rhombohedral LaCo2Si in R-3m, rhombohedral / SCAN / calculated electronic band gap 0.00 eV
trigonal PtNiCu in P3m1, trigonal / vdW-DF2 / magnetic moment 0.21 μB/atom
trigonal Ru2Rh3Co3 in P3m1, trigonal / WC / magnetic moment 0.73 μB/atom
hexagonal ordered Ti2In0.5Al0.5C in P-6m2, hexagonal / MACE-MPA-0 (machine-learned potential) / lowest optical-branch frequency at the BZ center (negative for an imaginary mode) 74.58 cm-1
trigonal InAl2As3 in P3m1, trigonal / LDA / atomic volume 24.1 Å³/atom
orthorhombic Pd3AuCu4 in Pmm2, orthorhombic, -2% uniaxial strain along [001] / EAM (force field) / strain energy 1.998 meV/atom / σ (uniaxial, tension positive) -2.421 GPa
orthorhombic BaTbMn2O6 in Cmmm, orthorhombic / PBE+U / unit-cell edge length a 7.773 Å / cell parameter along the b axis 7.965 Å / unit-cell parameter c 7.750 Å
cubic diamond (carbon) / PET-OMAD-S (machine-learned potential) / estimated Vickers hardness (empirical correlation) 71.06 GPa / polycrystalline longitudinal sound velocity 17.20 km/s / transverse elastic wave velocity in the polycrystal 11.51 km/s / θ_D from the mean sound velocity 2107 K; vs measured: Vickers hardness = 10000 kgf/mm² (diamond), longitudinal speed of sound = 18.15 km/s (295 K, Voigt-Reuss-Hill average of measured elastic constants), transverse speed of sound = 12.3 km/s (diamond, derived from measured elastic constants), Debye temperature = 1860 K (diamond, approximate value)
monoclinic AlB3N2P2 in Cm, monoclinic / vdW-DF2 (remark: doubtful: it includes the strain energy of another functional's geometry) / formation energy from the elements -0.58 eV atom⁻¹
monoclinic Na3MnCPO7 in P2_1/m, monoclinic / MACE-MPA-0 (machine-learned potential) / atomic volume 12.6 Å³/atom; vs measured: volume = 12.04 Å³/atom (diffraction)
orthorhombic LiZrNbCu in Pmm2, orthorhombic / r²SCAN / D(E) averaged from about 0.2 eV below to about 0.2 eV above E_F 0.708 states/eV per atom
NaH in Fm-3m, -2.25% biaxial strain in the (001) plane / PBE+D4 / lowest optical-branch frequency at the BZ center (negative for an imaginary mode) 475.8 cm-1 / average high-frequency dielectric constant 3.122 / long-wavelength index of refraction (isotropic average) 1.767 / n_e − n_o 0.020; vs measured: unstrained NaH (Fm-3m): refractive index = 1.47 (at 589 nm, 298 K)
corundum-type In2O3 in R-3c, +3% biaxial strain in the (0001) plane / PBE / reciprocal of the direction-averaged inverse hole effective mass 2.422 m_e
tetragonal Fe2Pt3Ni3 in P-4m2, tetragonal, -3% biaxial strain in the (001) plane / LDA (VWN) / magnetic moment 1.09 μB/atom
trigonal ordered Si0.125Ge0.875 in P3m1, trigonal, -4.5% uniaxial strain along [0001], other dimensions held / LDA (remark: without LO-TO splitting) / highest phonon wavenumber at q = 0 (without LO–TO splitting) 422 cm-1
monoclinic Pt2ZnCoO4 in P2/m, monoclinic, -3% biaxial strain in the (100) plane, other dimensions held / PBEsol / mean nearest-neighbour (NN) spacing 1.877 Å / shortest center-to-vertex distance in the Co coordination polyhedron 1.832 Å / distance from Co to its farthest first-shell neighbor 1.852 Å
monoclinic Nb2W3 in C2/m, monoclinic / PBE / D(E) averaged from about 0.2 eV below to about 0.2 eV above E_F 0.496 states/eV per atom
orthorhombic ordered Mg0.375Cd0.375Zn0.25O in Pmm2, orthorhombic, +3% biaxial strain in the (001) plane / r²SCAN / distance from Mg to its farthest first-shell neighbor 2.402 Å / relative change in the (001) interplanar spacing -2.168 %
bcc vanadium / PBE / atomic volume 13.5 Å³/atom; vs measured: volume = 13.85 Å³/atom (300 K, diffraction)
hexagonal TaWCo6 in P-6m2, hexagonal, +1.5% biaxial strain in the (0001) plane / LDA / relative change in the (0001) interplanar spacing -0.979 %
Sc3FeC4 in Immm / PET-OMat-S (machine-learned potential) / atomic volume 11.2 Å³/atom; vs measured: volume = 11.16 Å³/atom (293 K, diffraction)
Pb2SnNbO6 in P4/mmm / MACE-MPA-0 (machine-learned potential) / B_0 133 GPa
Ge2Si in I4/mmm / PBEsol (remark: doubtful) / D(E) averaged from about 0.2 eV below to about 0.2 eV above E_F 0.431 states/eV per atom
monoclinic ordered Sn0.2Ge0.4Si0.4 in Cm, monoclinic, +1% biaxial strain in the (001) plane / PBEsol / strain energy 1.926 meV/atom / average in-plane stress (tensile positive) 1.348 GPa
orthorhombic ordered In0.4Ga0.4Al0.2As in Imm2, orthorhombic / PBEsol / atomic volume 24.8 Å³/atom
rock-salt tin antimonide in Fm-3m, cubic / revTPSS / D(E) averaged from about 0.2 eV below to about 0.2 eV above E_F 0.438 states/eV per atom / average band velocity magnitude at E_F 13.70 10⁵ m/s
orthorhombic MnFe2 in Cmmm, orthorhombic / PBE / magnetic moment 1.75 μB/atom
D022 niobium trialuminide in I4/mmm, tetragonal, +2.4% uniaxial strain along [001] / revPBE / D(E) averaged from about 0.2 eV below to about 0.2 eV above E_F 0.139 states/eV per atom
zinc-blende gallium antimonide, -1.6% uniaxial strain along [001] / PET-OMat-S (machine-learned potential) / strain energy 1.220 meV/atom / σ (uniaxial, tension positive) -0.813 GPa
Ta4MnZn3Al4 in Amm2 / PBE / max. atomic spin moment m_s 2.120 Bohr magnetons
orthorhombic MnTiO2Br2 in Pmm2, orthorhombic / rev-vdW-DF2 / atomic volume 18.6 Å³/atom
cubic TiCo2Hg in Fm-3m, cubic / PBE / average band velocity magnitude at E_F 2.765 10⁵ m/s / Hill shear modulus 48.52 GPa / Young's modulus (Voigt–Reuss–Hill average) 133.0 GPa / elastic stiffness coefficient c11 208.2 GPa / elastic stiffness coefficient c12 152.5 GPa / elastic stiffness coefficient c44 70.43 GPa